First-principles data

HSE06 hybrid DFT predicts that Cs1 Ge1 P1 (No. 156) has a computed E_gap of 0.73 eV.

SCAN+rVV10 predicts that ordered LiIn0.5Ga0.5Se2 (No. 82) (at the lattice parameters of Li2InGaS4) has a computed E_gap of 2.75 eV.

HSE06 hybrid DFT predicts that ZnVN2 (R-3m) (on the lattice of MgVN2) has a computed E_gap of 0.00 eV.

HSE06 hybrid DFT predicts that C4 Nb2 V1 W1 (No. 8) has a computed E_gap of 0.00 eV.

r²SCAN+SOC predicts that Be1 Cd3 Se1 Te3 (No. 160) has a computed E_gap of 0.76 eV.

DFT (PBEsol) predicts that Ga3Al2N5 (Imm2) has a computed E_gap of 2.53 eV. In the lab, Al0.4Ga0.6N (alloy, wurtzite, P63mc) shows a band gap of 4.22 eV (film, 295 K, optical transmission).

HSE06 hybrid DFT predicts that Se5 Sn3 Te1 (No. 146) ((0001)-plane biaxial strain: +1.5%) has a computed E_gap of 0.83 eV.

evGW0@PBEsol gives GaAl3N4 (Amm2) (+1% uniaxial strain along [100]) a computed E_gap of 4.62 eV. Experiment gives Al0.75Ga0.25N (alloy, wurtzite, P63mc) a band gap of 5.25 eV (film, 300 K, deep-UV photoluminescence).

r²SCANh gives kesterite Ag2ZnSiSe4 a computed E_gap of 2.04 eV.

HSEsol+SOC predicts that Hf3PtSe8 (P-3m1) has a computed E_gap of 0.66 eV.

GLLB-SC gives cadmium indium selenide (No. 87) a computed E_gap of 2.12 eV. When CdIn2Se4 (P-42m) is measured, the band gap is 1.55 eV (photocurrent spectral response in a photoelectrochemical cell).

HSE06 hybrid DFT predicts that Ag1 As1 Ca1 (No. 139) (at the lattice parameters of CaLiAs) has a computed E_gap of 0.00 eV.